When KAuO2 (Cmce) is calculated with the RPA on formation and cohesion (on PBEsol's orbitals), the RPA-calculated E_form is -0.84 eV per atom and the RPA cohesive energy is 3.05 eV per atom.
We ran the RPA on formation and cohesion (on PBEsol's orbitals) on barium zinc arsenide (Ba₂ZnAs₂) (No. 72) (remark: from grey As) and found that its RPA-calculated E_form is -1.12 eV per atom.
We ran the RPA on formation and cohesion (on PBEsol's orbitals) on Pt₂CuAl intermetallic (No. 139) and found that its RPA-calculated E_form is -0.74 eV per atom.
When Be2PN3 (Imm2) is calculated with the RPA on formation and cohesion (on PBEsol's orbitals), the RPA-calculated E_form is -1.06 eV per atom and the RPA cohesive energy is 5.09 eV per atom.
We ran the RPA on formation and cohesion (on PBEsol's orbitals) on Pd₂InGa intermetallic (No. 194) (remark: from fcc In) and found that its RPA-calculated E_form is -0.61 eV per atom.
We ran the RPA on formation and cohesion (on PBEsol's orbitals) on TiRh₂Be intermetallic (No. 225) (remark: from hcp Ti) and found that its RPA-calculated E_form is -0.82 eV per atom.
We ran the RPA on formation and cohesion (on PBEsol's orbitals) on palladium gallium antimonide (Pd₂GaSb) (No. 31) and found that its RPA-calculated E_form is -0.56 eV per atom and its RPA cohesive energy is 3.66 eV per atom.
When YNi₄Ga intermetallic (No. 65) is calculated with the RPA on formation and cohesion (on PBEsol's orbitals), the RPA-calculated E_form is -0.50 eV per atom.
As measured, MoN (phase not stated) has a formation enthalpy of -70 kJ/mol. We ran the RPA on formation and cohesion (on PBE's orbitals) on NiAs-type molybdenum mononitride (No. 194) and found that its RPA-calculated E_form is -0.38 eV per atom and its RPA cohesive energy is 5.99 eV per atom.
We ran the RPA on formation and cohesion (on PBEsol's orbitals) on LiRh₂Al₃ intermetallic (No. 164) and found that its RPA-calculated E_form is -0.82 eV per atom and its RPA cohesive energy is 4.47 eV per atom.
When BaB4O7 (C2) is calculated with the RPA on formation and cohesion (on PBEsol's orbitals), the RPA-calculated E_form is -2.80 eV per atom and the RPA cohesive energy is 6.18 eV per atom.
We ran the RPA on formation and cohesion (on PBEsol's orbitals) on lanthanum platinum antimonide (LaPtSb) (No. 186) and found that its RPA-calculated E_form is -1.25 eV per atom.
We ran the RPA on formation and cohesion (on PBEsol's orbitals) on Pd₂PtSn intermetallic (No. 123) (remark: from white Sn) and found that its RPA-calculated E_form is -0.55 eV per atom.
We ran the RPA on formation and cohesion (on PBEsol's orbitals) on Zr2Hg (I4/mmm) (remark: from hcp Zr) and found that its RPA-calculated E_form is -0.23 eV per atom.
We ran the RPA on formation and cohesion (on PBEsol's orbitals) on rhodium palladium arsenide (RhPdAs) (No. 62) (remark: from grey As) and found that its RPA-calculated E_form is -0.48 eV per atom.
We ran the RPA on formation and cohesion (on PBEsol's orbitals) on sodium lithium arsenide (Na₂LiAs) (No. 194) and found that its RPA-calculated E_form is -0.62 eV per atom and its RPA cohesive energy is 2.20 eV per atom.
We ran the RPA on formation and cohesion (on PBEsol's orbitals) on strontium orthovanadate (Sr₃V₂O₈) (No. 166) and found that its RPA-calculated E_form is -2.99 eV per atom and its RPA cohesive energy is 5.58 eV per atom.
We ran the RPA on formation and cohesion (on PBEsol's orbitals) on platinum rhodium telluride (PtRhTe₂) (No. 160) and found that its RPA-calculated E_form is -0.22 eV per atom.
We ran the RPA on formation and cohesion (on PBEsol's orbitals) on ScTiRh₂ intermetallic (No. 139) (remark: from hcp Ti) and found that its RPA-calculated E_form is -0.87 eV per atom.
When LaS (Fm-3m) is measured, the formation enthalpy is -456 kJ/mol (298 K). When rock-salt lanthanum monosulfide (No. 225) is calculated with the RPA on formation and cohesion (on PBEsol's orbitals), the RPA-calculated E_form is -2.28 eV per atom.
When Ca₂AsF (No. 59) is calculated with the RPA on formation and cohesion (on PBEsol's orbitals) (remark: from grey As), the RPA-calculated E_form is -2.30 eV per atom.
When CsSH (Pm-3m) is measured, the formation enthalpy is -263 kJ/mol, or -0.909 eV/atom (298 K). When cesium hydrosulfide (CsSH) (No. 62) is calculated with the RPA on formation and cohesion (on PBEsol's orbitals), the RPA-calculated E_form is -0.95 eV per atom and the RPA cohesive energy is 2.84 eV per atom.
We ran the RPA on formation and cohesion (on PBEsol's orbitals) on KCdSb (P4/nmm) and found that its RPA-calculated E_form is -0.46 eV per atom and its RPA cohesive energy is 1.95 eV per atom.
As measured, Li3In2 (R-3m) has a formation enthalpy of -130.5 kJ/mol (298 K, solution calorimetry in liquid tin). We ran the RPA on formation and cohesion (on PBEsol's orbitals) on Li₃In₂ intermetallic (No. 166) (remark: from fcc In) and found that its RPA-calculated E_form is -0.32 eV per atom.
When Pt₂GeSi (No. 31) is calculated with the RPA on formation and cohesion (on PBEsol's orbitals), the RPA-calculated E_form is -0.55 eV per atom.
We ran the RPA on formation and cohesion (on PBEsol's orbitals) on calcium vanadium nitride (Ca₃VN₃) (No. 63) and found that its RPA-calculated E_form is -1.10 eV per atom and its RPA cohesive energy is 4.53 eV per atom.
When AlIr₄RhY₂B₂ (No. 127) is calculated with the RPA on formation and cohesion (on PBEsol's orbitals), the RPA-calculated E_form is -0.87 eV per atom.
When Ca₃HgTl intermetallic (No. 107) is calculated with the RPA on formation and cohesion (on PBEsol's orbitals), the RPA-calculated E_form is -0.41 eV per atom and the RPA cohesive energy is 1.81 eV per atom.
We ran the RPA on formation and cohesion (on PBEsol's orbitals) on yttrium platinum germanide (YPtGe) (No. 187) and found that its RPA-calculated E_form is -1.15 eV per atom.
When Sr₂Pt intermetallic (No. 225) is calculated with the RPA on formation and cohesion (on PBEsol's orbitals), the RPA-calculated E_form is -0.64 eV per atom.
We ran the RPA on formation and cohesion (on PBE's orbitals) on LaHSe (No. 187) and found that its RPA-calculated E_form is -1.65 eV per atom.
When LaBi₂ intermetallic (No. 12) is calculated with the RPA on formation and cohesion (on PBEsol's orbitals), the RPA-calculated E_form is -0.82 eV per atom.